Within DFT-PBEsol, PtCoNi₆ (P4/mmm) is found to have a net magnetization of 0.73 μ_B/atom.

An isolated sheet of Mn₂SbPSe₆ was studied in hybrid DFT (HSE06), where its highest spin magnetic moment among all atomic sites equals 4.244 Bohr magnetons.

Na₃CuI₄ (P4̄3m) was studied in MACE-MPA-0 (machine-learned potential) (remark: without LO-TO splitting), where its highest optical phonon frequency at Γ equals 144 cm⁻¹.

Rh2O3(II)-type In₂O₃ was studied in DFT (LDA), where its volume equals 12.0 Å³/atom. Experimentally, In2O3 (R-3c) has a volume of 12.61 Å³/atom (diffraction).

CdHg₃I₈ (P4̄2m) was studied in DFT (LDA), where its calculated minimum direct energy gap equals 1.088 eV.

Within PET-OMat-S (machine-learned potential), cubic CaCoO₃ is found to have a volume of 10.8 Å³/atom.

Within RPBE, Ni2GeSi (P21/m) (+0.8% biaxial strain in the (100) plane) is found to have a density of states within about 0.2 eV of the Fermi energy of 0.344 states/eV per atom and an average in-plane normal stress (+ tensile, − compressive) of 1.400 GPa.

Sr2Ni2Al (Fdd2) was studied in DFT-PBE, where its lattice parameter a equals 10.03 angstrom, its unit cell dimension b equals 15.28 angstrom and its length of lattice vector c equals 5.937 angstrom.

Within hybrid DFT (HSE06), Pb₂BeS₂Se (P3m1) is found to have a calculated minimum direct energy gap of 1.537 eV.

Al₂AsN (P4/mmm) (under uniaxial strain of -3% in the [100] direction) was studied in DFT (LDA), where its volume equals 13.1 Å³/atom.

TeI₂ (P4₂/mnm) (under 0.5 GPa) was studied in LDA (VWN), where its calculated minimum direct energy gap equals 0.616 eV.

Within WC, Ga₂PSb (P3m1) (under 3 GPa) is found to have a density of states within about 0.2 eV of the Fermi energy of 0.055 states/eV per atom.

Within WC, Co₂AgCu (P6̄m2) is found to have a net magnetization of 0.86 μ_B/atom.

Within DFT-PBE, δ-ZrH₂ is found to have a volume of 9.2 Å³/atom. As measured, ZrH2 (I4/mmm) has a volume of 9.13 Å³/atom (diffraction).

V2TaCrC4 (C2/m) was studied in PET-OMat-S (machine-learned potential), where its frequency of the lowest Γ-point optical mode (negative values denote imaginary frequencies) equals -70.34 cm⁻¹.

Ga₃Al₂N₂Sb₃ (Imm2) was studied in PET-MAD-S 1.6 (machine-learned potential), where its frequency of the lowest Γ-point optical mode (negative values denote imaginary frequencies) equals 57.80 cm⁻¹.

Within HSE06@PBE, a sheet of As2S3 is found to have an ionization potential (IP) of 5.78 eV.

Within DFT-PBEsol, Ba₂ScTaO₆ (P4/mmm) (remark: without LO-TO splitting) is found to have a highest optical phonon frequency at Γ of 751 cm⁻¹.

HfZrTi₂O₈ (Pm) was studied in DFT-PBEsol, where its average electron effective mass equals 0.98 m₀.

TaV₂MoCN₃ (P3m1) ((0001) biaxial strain, ε = +1.2%) was studied in MACE-MPA-0 (machine-learned potential), where its volume equals 10.0 Å³/atom.

Within GFN1-xTB (tight binding), Ge₃C (P3m1) is found to have a density of states within about 0.2 eV of the Fermi energy of 0.112 states/eV per atom.

CuInSn2O6 (R3) was studied in MACE-MPA-0 (machine-learned potential), where its polycrystalline shear modulus in the Voigt-Reuss-Hill approximation equals 46.02 GPa, its Young's modulus E in the Hill approximation equals 121.5 GPa, its elastic stiffness constant C11 equals 236.6 GPa, its elastic stiffness constant C12 equals 121.7 GPa, its elastic stiffness constant C13 equals 65.12 GPa and its elastic stiffness constant C33 equals 121.1 GPa.

WTiO₄ (Cmmm) ((100) biaxial strain, ε = -1.5%) was studied in DFT-PBE, where its density of states within about 0.2 eV of the Fermi energy equals 0.607 states/eV per atom, its E(ε) − E(0) equals 9.222 meV atom⁻¹ and its average in-plane normal stress (+ tensile, − compressive) equals -8.783 GPa.

Within DFT-PBEsol, InGaAs₂ (R3̄m) (using the InGaTe₂ cell parameters) is found to have a nearest-neighbor distance averaged over all atoms of 2.933 angstrom and a mean bond length between the As site and its 6 nearest neighbours of 2.998 angstrom.

Within PBE0@PBE, A-type Y2O3 (P-3m1) (+3% biaxial strain in the (11-20) plane) is found to have a calculated minimum direct energy gap of 6.702 eV. In the lab, unstrained Y2O3 (Ia-3) shows a band gap of 5.6 eV (approximate).

Within DFT-PBEsol, Li₂BiNbO₆ (P4/m) is found to have a frequency of the lowest Γ-point optical mode (negative values denote imaginary frequencies) of -220.6 cm⁻¹.

Al₂CS (R3m) was studied in PET-OMAD-S (machine-learned potential), where its volume equals 15.3 Å³/atom.

Within MACE-MPA-0 (machine-learned potential), Pb₄Sb₂O (I4/mmm) (remark: without LO-TO splitting) is found to have a highest optical phonon frequency at Γ of 132 cm⁻¹.

GaAlP₂ (P3m1) was studied in DFT-PBEsol, where its frequency of the lowest Γ-point optical mode (negative values denote imaginary frequencies) equals 86.40 cm⁻¹.

Bi₂FeAlO₆ (R3) ((0001) biaxial strain, ε = +1%) was studied in DFT-PBEsol (remark: not the ground state), where its volume equals 11.9 Å³/atom.

Within DFT-PBEsol, AlB3As4 (P-43m) is found to have a frequency of the lowest Γ-point optical mode (negative values denote imaginary frequencies) of 138.9 cm⁻¹.

ZrTa₆C₇ (R3̄m) ((0001) biaxial strain, ε = -0.75%) was studied in PET-OMat-S (machine-learned potential), where its E(ε) − E(0) equals 2.162 meV atom⁻¹ and its average in-plane normal stress (+ tensile, − compressive) equals -4.077 GPa.